Simulation summary

| Formula | Symmetry | Case | Method | Computed direct gap Eg,dir [eV] | experiment |
|---|---|---|---|---|---|
| monoclinic scandium niobate (ScNbO₄) | P2₁ | on the lattice of AlNbO4 | DFT-HSE06 | 4.607 | unstrained ScNbO4 (monoclinic wolframite-type, P2/c): band gap = 4.8 eV (powder, UV-vis diffuse reflectance) |
| Ba2InTaO6 | P4/mmm | - | DFT-PBE | 2.027 | - |
| AlGaB2N4 | P-42m | - | PBE0@PBE | 5.306 | - |
| monoclinic GaAl₅N₆ | Cm | - | DFT-r2SCAN | 4.247 | - |
| zincblende zinc sulphide | - | - | HSE06@PBE | 3.407 | band gap = 3.66 eV (zincblende, 300 K, direct) |
| orthorhombic AlB₅N₆ | Amm2 | - | PBE0@PBE | 5.160 | - |
| monoclinic Ge₄SSe₃ | Pm | +2% uniaxial strain along [100] | GW (G0W0 from PBE) | 1.345 | - |
| tetragonal STO (SrTiO₃) | P4mm | on the lattice of BaTiO3 | GW (G0W0 from LDA) | 4.175 | unstrained SrTiO3 (cubic perovskite, Pm-3m): smallest direct gap = 3.77 eV (single crystal, 300 K, spectroscopic ellipsometry) |